Computed values

Formula & Space group & observed & Functional & Formation energy from the elements [eV per atom] \\
\hline
alpha-calcium pentafluoroaluminate & - & - & r2SCAN meta-GGA & -4.03 \\
MoTiN2 & P63/mmc & - & r2SCAN meta-GGA & -1.12 \\
Co8Mn3Si5 & Pm-3m & - & r2SCAN meta-GGA & -0.48 \\
lanthanum pentaphosphide & P21/m & - & r2SCAN meta-GGA & -0.69 \\
monoclinic tantalum trisulfide & P21/m & - & r²SCAN+rVV10 & -0.96 \\
NpNd6O12 & R-3 & - & r2SCAN meta-GGA & -3.62 \\
Al2Ag3Ba & P6/mmm & - & r²SCAN+rVV10 & -0.18 \\
Zn2Mg & I41/amd & Zn2Mg (P63/mmc): formation enthalpy = -32.7 kJ/mol, or -0.113 eV/atom (298 K, tin solution calorimetry) & r2SCAN meta-GGA & -0.03 \\
SnNi4Sb12 & Im-3 & - & r2SCAN meta-GGA & -0.06 \\
Sn4TlSe8 & R-3m & - & r²SCAN+rVV10 & -0.42 \\
thallium antimonide & C2/m & - & r2SCAN meta-GGA & -0.01 \\
Mg3Ba2H10 & C2/m & - & r²SCAN+rVV10 & -0.49 \\
BeZnO2 & I-42d & - & r²SCAN+rVV10 & -2.31 \\
CdCu2GeTe2S2 & C2 & - & r2SCAN meta-GGA & -0.34 \\
Hf2BN & Cmcm & - & r2SCAN meta-GGA & -1.34 \\
ZrY5N4 & C2/m & - & r2SCAN meta-GGA & -1.50 \\